First-principles data

Cd₂Hg₄Se₃S₃ (P1) | r2SCAN+D4 | volume 27.2 Å³ per atom
K₅AuO₂Te (P4/mmm) | r²SCAN | volume 29.8 Å³ per atom
HfV3Al2C2 (P3m1) | mBEEF | volume 12.9 Å³ per atom
TiAl₃Co₄ (Im3̄m) | PBEsol | volume 11.6 Å³ per atom
ordered HgS₀.₂₅Te₀.₇₅ (R3m) | r²SCAN | volume 33.0 Å³ per atom
La2Rh2Au (P2/m) | r²SCAN | volume 23.0 Å³ per atom
Cs₂HgSe₂ (I4/mmm) | r²SCAN | volume 48.2 Å³ per atom [experiment: Cs2HgSe2 (Pbam): volume = 39.83 Å³/atom (100 K, diffraction)]
NiPt2Au9 (C2/m), -1.5% biaxial strain in the (001) plane | r²SCAN | volume 16.4 Å³ per atom